[DFT (PBEsol)] GeNb3C3Sn [R3m]: N(E) within ~0.2 eV of EF = 0.631 states/eV per atom
[r2SCAN+D3(BJ)-ATM] ordered Ba0.5Ca0.5PtO3 [Amm2, #38]: formation enthalpy = -1.70 eV per atom
[MACE-MPA-0 (machine-learned potential)] Ga2AlP2Bi [Imm2]: formation enthalpy = -0.24 eV per atom
[GLLB-SC] SnZnTe2 [R3m, #160], at a pressure of 1 GPa: theoretical minimum direct energy gap = 0.730 eV
[MS2] LiInSe2 [I4_1/amd, #141]: theoretical minimum direct energy gap = 1.363 eV [observed: LiInSe2 (orthorhombic, Pna21): band gap = 2.86 eV (direct)]
[HLE16] FrK4Br5 [Immm, #71]: mean electronic dielectric constant ε∞ = 2.094, directionally averaged long-wavelength refractive index = 1.447
[hybrid DFT (HSE06)] TiTaNb2Ge2 [P4mm, #99]: mean atomic volume = 16.8 Å3/atom
[HISS] Cd3SnS4 [P4/mmm, #123]: minimum optical phonon frequency ω_min at the Γ point (imaginary modes negative) = 37.87 cm-1
[hybrid DFT (HSE06)] ScLaAgCu [F-43m, #216] (remark: doubtful): average Fermi velocity = 4.598 10⁵ m/s
[Stillinger-Weber (force field)] HgZn3Se3Te [R3m]: mean atomic volume = 25.4 Å3/atom
[DFT (PBEsol)] PtCuAl2 [I-4m2, #119]: Debye temperature ΘD from the average sound velocity = 364.0 K
[hybrid DFT (HSE06)] SnS [P3m1, #156]: theoretical energy gap = 0.66 eV [observed: SnS (orthorhombic layered, Pnma): band gap = 1.15 eV (80 K, optical absorption)]
[optB88-vdW] PbSnSeTe [P2/m, #10]: formation enthalpy = -0.45 eV per atom
[r2SCAN+D3(BJ)] BaSr4N2O2 [C2/m, #12]: mean atomic volume = 21.4 Å3/atom
[optB86b-vdW] ScIrCoIn [F-43m]: mean atomic volume = 15.7 Å3/atom
[WC] BaSrPtI [P2_1/m, #11]: N(E) within ~0.4 eV of EF = 0.440 states/eV per atom
[DFT (PBEsol)] NbIrCuAl [F-43m]: mean atomic volume = 14.4 Å3/atom
[PBEsol+D3] Al3P2As [P3m1, #156], uniaxially strained by +1.5% along [1-100], zero transverse strain: theoretical minimum direct energy gap = 2.220 eV
[GW (G₀W₀@HSE06)] InCdGaF6 [P312, #149], ε_biax = +3.6% in the (0001) plane: theoretical energy gap = 5.63 eV
[PET-OMAD-S+D3(BJ) (machine-learned potential)] CuBiS2 [I-42d, #122]: mean atomic volume = 22.7 Å3/atom [observed: CuBiS2 (Pnma): volume = 21.81 Å³/atom (diffraction)]
[r2SCAN+SOC] NbCu [P4/mmm, #123], cell parameters taken from NbPt: N(E) within ~0.2 eV of EF = 0.912 states/eV per atom, average Fermi velocity = 4.996 10⁵ m/s
[PET-OMat-S (machine-learned potential)] ScZrCo4 [F-43m, #216]: bulk modulus B = 136 GPa
[MACE-MPA-0 (machine-learned potential)] ordered MgZn0.75Hg0.25As [P1, #1] (remark: doubtful: it relaxed to a cell whose proportions differ from the given one's by over 8%): shear modulus (VRH average) = 10.88 GPa, Hill Young's modulus EH = 30.25 GPa, Poisson's ratio (Hill) = 0.390, aggregate compressional wave velocity VP = 3.412 km/s, polycrystalline shear wave velocity = 1.451 km/s, Debye temperature ΘD from the average sound velocity = 176.3 K
[hybrid DFT (HSE06)] FeNi3 [I4/mmm]: net magnetization = 1.41 Bohr magnetons per atom [observed: FeNi3 (Cu3Au type, Pm-3m): saturation moment per atom = 1.2 μB (0 K, ordered state)]
[DD-RSH-CAM] zincblende AlAs, ε_biax = +1.5% in the (001) plane: theoretical energy gap = 1.97 eV [observed: unstrained AlAs (F-43m): band gap = 2.16 eV]
[DFT (PBEsol)] ZrAgGa2 [P4/mmm, #123], ε_biax = -1.5% in the (001) plane: mean atomic volume = 16.8 Å3/atom
[hybrid DFT (HSE06)] Mg2LiAg [Fm-3m, #225]: N(E) within ~0.2 eV of EF = 0.296 states/eV per atom, average Fermi velocity = 11.92 10⁵ m/s
[SCAN0] InGaAlSb2As [Cc, #9] (remark: doubtful: it includes the strain energy of another functional's geometry): mixing energy relative to InGaAlAs3 and InGaAlSb3 in the Cc structure = 9.372 meV per atom
[BEEF-vdW] SrMnAs [P4/nmm] (remark: not the ground state): mean atomic volume = 24.3 Å3/atom
[vdW-DF3-opt2] InGaZnO4 [R3m, #160]: mean atomic volume = 11.9 Å3/atom
[MACE-MPA-0 (machine-learned potential)] Ag2BiGaS4 [I-4, #82], cell parameters taken from Ag2BiGaSe4: minimum optical phonon frequency ω_min at the Γ point (imaginary modes negative) = 33.27 cm-1
[OFR2] Mo2RuNi [Pmm2, #25]: mean atomic volume = 13.7 Å3/atom